## ordered NaBr0.75Cl0.25 (Pm-3m, No. 221), keeping the Ag4Br3Cl lattice
DFT-HSE06 results
computed direct gap Eg,dir: 5.793 eV

## As1 F6 Rb1 (R-3, No. 148), P = 6 GPa
DFT-PBE results
computed direct gap Eg,dir: 5.215 eV

## S1 Se1 W1 (R3m, No. 160)
RPBE results
computed direct gap Eg,dir: 1.729 eV
measured: S1 Se1 W1 (alloy, P63/mmc): optical gap = 1.77 eV (1 layer, micro-photoluminescence peak)

## ordered Ge0.4Si0.6 (Cm, No. 8), P = 2 GPa
DFT-HSE06 results
computed direct gap Eg,dir: 1.490 eV

## Ba2STe (R-3m)
revTPSS results
computed direct gap Eg,dir: 1.989 eV

## Cs1 F6 K1 Ni1 (F-43m, No. 216)
HSEsol results
computed direct gap Eg,dir: 4.286 eV

## ScGa2AlO6 (R3)
DFT-PBEsol results
computed direct gap Eg,dir: 4.175 eV

## wurtzite MgO (P6_3mc, No. 186), +2.25% biaxial strain parallel to (0001), zero out-of-plane strain
GW (G₀W₀@PBE) results
computed direct gap Eg,dir: 5.173 eV
measured: unstrained MgO (rock salt, Fm-3m): band gap = 7.7 eV

## 2H-CuGaO2
HSE06+D3(BJ) results
computed direct gap Eg,dir: 3.525 eV
measured: CuGaO2 (Pna21): optical gap = 1.47 eV (at an unstated temperature, by diffuse reflectance, on a powder)

## Al4 Ga1 In1 N6 (P3m1, No. 156)
DFT (LDA) results
computed direct gap Eg,dir: 1.544 eV

## N5 Sc3 Y2 (C2/m, No. 12)
DFT-PBE results
remark: doubtful: the gap is so narrow that the bands may be crossed or inverted
computed direct gap Eg,dir: 0.488 eV

## SnGeSi4N8 (Pm), +1.5% biaxial strain in the (001) plane
HSE06@PBE results
computed direct gap Eg,dir: 4.122 eV

## ordered Ge0.5Si2.5N4 (R-3m, No. 166), P = 1.5 GPa
PBE+D3(BJ) results
computed direct gap Eg,dir: 2.412 eV

## B1 Ga1 P2 (R3m, No. 160), +1% strain applied along the [0001] axis
GW (G₀W₀@PBE) results
computed direct gap Eg,dir: 2.065 eV

## ordered Cd0.5Zn0.5Br2, 2D form
DFT-HSE06 results
computed direct gap Eg,dir: 4.545 eV

## ordered ScIn0.5Al0.5O3 (P-6m2, No. 187)
DFT-PBEsol results
computed direct gap Eg,dir: 2.757 eV

## As1 Li6 Nb1 O8 (P2, No. 3), +3% [010] uniaxial strain, lateral dimensions fixed
PBE0@PBE results
computed direct gap Eg,dir: 6.019 eV

## ordered Sn0.5Ge0.5O2 (P2_1/c, No. 14), biaxially strained by +1.6% in the (001) plane
SCAN results
computed direct gap Eg,dir: 1.164 eV

## ZrTiCo2Bi2 (P-4m2), on the lattice of ZrTiCo2Sb2
r2SCAN+rVV10 results
computed direct gap Eg,dir: 1.161 eV

## cubic perovskite CsCdF3, biaxially strained by +1% in the (001) plane
HSE06@PBE results
computed direct gap Eg,dir: 6.632 eV

## In2 N7 Sc4 Y1 (R3m, No. 160), biaxially strained by -1% in the (11-20) plane
AM05 results
computed direct gap Eg,dir: 1.280 eV

## In1 N3 Sc2 (P-3m1, No. 164)
GW (G₀W₀@PBE) results
computed direct gap Eg,dir: 3.099 eV

## La1 Mg2 O6 Sb1 (R-3, No. 148)
GW (G₀W₀@PBEsol) results
computed direct gap Eg,dir: 5.690 eV

## ordered Sn0.5Si0.5C (P6_3mc, No. 186)
GW (G₀W₀@PBE) results
computed direct gap Eg,dir: 2.836 eV

## GeTiO4 (Cmmm)
PBE+U results
computed direct gap Eg,dir: 1.464 eV

## Al1 Ga5 P6 (Cm, No. 8), biaxially strained by -1% in the (001) plane
PBE0@PBE results
computed direct gap Eg,dir: 3.303 eV

## F1 Li1
RPBE results
computed direct gap Eg,dir: 8.339 eV
measured: band gap = 13.6 eV (direct)

## InGa2As3 (P3m1)
PBE0 results
computed direct gap Eg,dir: 1.313 eV

## Ag1 In1 Te2 (P-4m2, No. 115)
r2SCAN+D4 results
computed direct gap Eg,dir: 0.263 eV
measured: Ag1 In1 Te2 (I-42d): smallest direct gap = 1.12 eV (300 K, absorption)

## Al1 Lu1 O3 (P6_3/mmc, No. 194)
HSE06@PBE results
computed direct gap Eg,dir: 5.846 eV

## In1 S1, 2D form, uniaxially strained in-plane by +3.2%, normal to a shortest lattice vector, remaining dimensions unchanged
HSE06+D3(BJ)-ATM results
computed direct gap Eg,dir: 2.618 eV

## ordered GaP0.5As0.5 (P3m1, No. 156), P = 1.5 GPa
GW (G₀W₀@PBEsol) results
computed direct gap Eg,dir: 1.595 eV
measured: GaP0.5As0.5 (alloy, F-43m): smallest direct gap = 2.04 eV (polycrystal, 1e+17 carriers per cm³, 300 K, electroreflectance)